Simulation summary

NbCoP in Pnma by DFT-PBEsol => transport spin polarization (negative if minority spins dominate) 0.0 %
ZrO(SO4) (zirconyl sulfate) in C2/c, #15 by DFT (r2SCAN) => cell volume per atom 13.8 Å3/atom
LiZnP (lithium zinc phosphide) in P63mc, #186 by r²SCAN+rVV10 => total magnetic moment per atom 0.00 μ_B/atom
TlReO4 (thallium perrhenate) in P213, #198 by DFT (r2SCAN) => ion-clamped dielectric constant 3.30, lowest optical phonon frequency at Γ -9 1/cm
Si2P4O3F2 in C2 by r²SCAN+rVV10 => theoretical Kane energy at the minimum direct band gap 2.41 eV
cesium mercury phosphide (CsHg4P3) in P4/mmm, #123 by DFT (r2SCAN) => total magnetic moment per atom 0.00 μ_B/atom
potassium indium gallium oxide (KIn3Ga2O8) in R-3m, #166, temperature: 300 by Boltzmann equation in PET-MAD, on a structure that the potential relaxed and DFT didn't => mean LTC at 300 K (phonon Boltzmann equation, machine-learned force field) 10.80 W/mK, phonon thermal conductivity in the direction of highest conductivity at 300 K from Boltzmann transport calculations with an ML potential 13.09 W/mK, phonon thermal conductivity κph in the direction where it is lowest, from the Boltzmann equation with an ML potential at 300 K 6.20 W/mK, max/min LTC anisotropy at 300 K (MLIP-BTE) 2.11, κL,avg (300 K, isotopically pure, BTE, MLIP) 10.88 W/mK, mode-averaged relative phonon linewidth ⟨Γ/ω⟩ (MLFF + BTE, 300 K) 1.6 %
Ti4InAlC2 in P-6m2 by DFT-PBEsol => intrinsic (phonon-limited) resistivity along the easy transport direction at 300 K 8.59 μΩ·cm, ρ_max/ρ_min over crystal directions 5.32, resistivity due to phonon scattering at 77 K, calculated with Ziman's formula 0.90 μΩ·cm, relative temperature coefficient of the electron-phonon resistivity, d(ln ρ)/dT, at 300 K 0.44 % per K, Drude relaxation time at 300 K 31.8 fs, plasma frequency (PBEsol) 3.61 eV
LuSBr in Pbcn by r²SCAN+D4 => cell volume per atom 32.1 Å3/atom
WO3 in R3c by DFT (r2SCAN) => cell volume per atom 13.5 Å3/atom; vs observed: WO3 (P21/c): volume 13.24 Å³/atom (diffraction)
ThOS in P4/nmm by r²SCAN+rVV10 => formation energy per atom -3.41 eV per atom
indium sulfide (In4S3) in Pnnm, #58 by r²SCAN, averaged at 300 K => direction-averaged hole mass 0.40 m_e